Computed values

When orthorhombic Si4Ta3Zr (No. 25) is calculated with GGA-PBE, the calculated band gap is 0.00 eV.
We ran optB88-vdW on wurtzite MgTe (P63mc) (-1.5% biaxial strain in the (0001) plane) and found that its volume is 33.9 Å³/atom. When unstrained MgTe (P63mc) is measured, the volume is 32.42 Å³/atom (diffraction).
We ran GGA-PBE on Li2Co3NbO8 (R-3m) (-3% uniaxial strain along [1-100]) (remark: doubtful) and found that its hole mass (harmonic mean over directions) is 2.511 m_e.
When monoclinic AlGa3In2N6 (No. 8) (+1.5% (100) biaxial strain) is calculated with BLYP, the hole mass (harmonic mean over directions) is 0.357 m_e.